Computed values

## AgScO<sub>2</sub> (P6<sub>3</sub>/mmc), -0.5% (0001) biaxial strain
HSE results
calculated band gap: 3.35 eV
observed: unstrained AgScO2 (R-3m): optical gap 3.8 eV (powder, diffuse reflectance)

## NbInO<sub>3</sub> (P4mm)
r²SCAN results
remark: doubtful: it relaxed to a cell whose proportions differ from the given one's by over 8%
average volume per atom: 15.6 Å3/atom